First-principles data

Crystal	Symmetry	Case	Functional	Formation energy [eV per atom]	lab value
orthorhombic Sr2GeN2	Cmce, #64	-	r2SCAN+rVV10	-0.87	-
cubic ScNi4Au	F-43m, #216	-	r2SCAN meta-GGA	-0.37	-
orthorhombic YCoGa	Pnma, #62	spin-unpolarized	r2SCAN meta-GGA	-0.41	-
gamma-vanadium dihydride	Fm-3m, #225	spin-unpolarized	r2SCAN meta-GGA	-0.24	-
tetragonal CaMn4Al8	I4/mmm, #139	-	DFT (PBEsol)	-0.24	-
klockmannite copper(II) selenide	P63/mmc, #194	-	r2SCAN meta-GGA	-0.18	formation enthalpy -39.5 kJ/mol, or -0.205 eV/atom (α, 298.15 K, direct synthesis calorimetry)
HfFe	Pm-3m	-	r2SCAN meta-GGA	-0.13	-
orthorhombic Ti5Rh	Cmcm, #63	-	r2SCAN meta-GGA	-0.23	-
ilmenite-type MnGeO3	R-3	-	r2SCAN+U	-2.00	-
cubic Sr2CrSbO6	-	-	r2SCAN+U	-2.61	-
tetragonal Ga2SiSe	I-42d, #122	-	r2SCAN+rVV10	-0.30	-
CrVSe2Cl2	Pmm2	-	r2SCAN+rVV10	-1.20	-
tetragonal SrRu2B2	I4/mmm, #139	-	r2SCAN meta-GGA	-0.41	-
hexagonal Hf2ReCo3	P63/mmc, #194	-	r2SCAN meta-GGA	-0.29	-
rock-salt lanthanum monotelluride	Fm-3m, #225	-	r2SCAN meta-GGA	-1.83	formation enthalpy -279.2 kJ/mol (298 K, Knudsen effusion mass spectrometry)
BaMg2Cu2	C2/m	-	r2SCAN meta-GGA	-0.05	-
monoclinic Y2OS2	C2/m, #12	-	r2SCAN meta-GGA	-2.88	-
CoPt3	Pm-3m	-	r2SCAN meta-GGA	-0.13	-
tetragonal Fe4Ir	I4/m, #87	-	r2SCAN meta-GGA	-0.13	-
triclinic V25O32	P1, #1	-	r2SCAN+U	-2.36	-
hawleyite (cadmium sulfide)	-	-	r2SCAN meta-GGA	-0.81	formation enthalpy -147.6 kJ/mol (powder, 298 K, oxide melt drop solution calorimetry)
Au3HfTe4	P-43m	-	r2SCAN+rVV10	-0.35	-
Sb2S	P-3m1	-	vdW-DF-cx	-0.13	-
HfAsTe	Immm	-	r2SCAN+D4	-0.92	-
monoclinic Ca2LaTaO6	Pc, #7	-	r2SCAN meta-GGA	-3.45	-
orthorhombic Sc6MgNi2	Immm, #71	-	r2SCAN meta-GGA	-0.21	-
cubic ZnPo (zinc polonide)	F-43m, #216	-	r2SCAN+rVV10	-0.27	-
trigonal Li2PbF6 (lithium hexafluoroplumbate)	P-31m, #162	-	r2SCAN meta-GGA	-2.64	-
TmVO3	Pnma	-	r2SCAN meta-GGA	-3.36	-
orthorhombic AgMgF3	Imma, #74	-	r2SCAN meta-GGA	-2.78	-
hexagonal Ba2Sr(CO3)3	P63mc, #186	-	r2SCAN meta-GGA	-2.42	-
L10 manganese aluminum	-	-	r2SCAN meta-GGA	-0.32	MnAl (phase not stated): formation enthalpy -43.4 kJ/mol